## Cs₂F₄Zn [#139]
PBEsol results
V/N: 19 Å3/atom

## rock-salt TeZn [#225]
rVV10 results
V/N: 25 Å3/atom
observed: TeZn (F-43m): volume 28.22 Å³/atom (diffraction)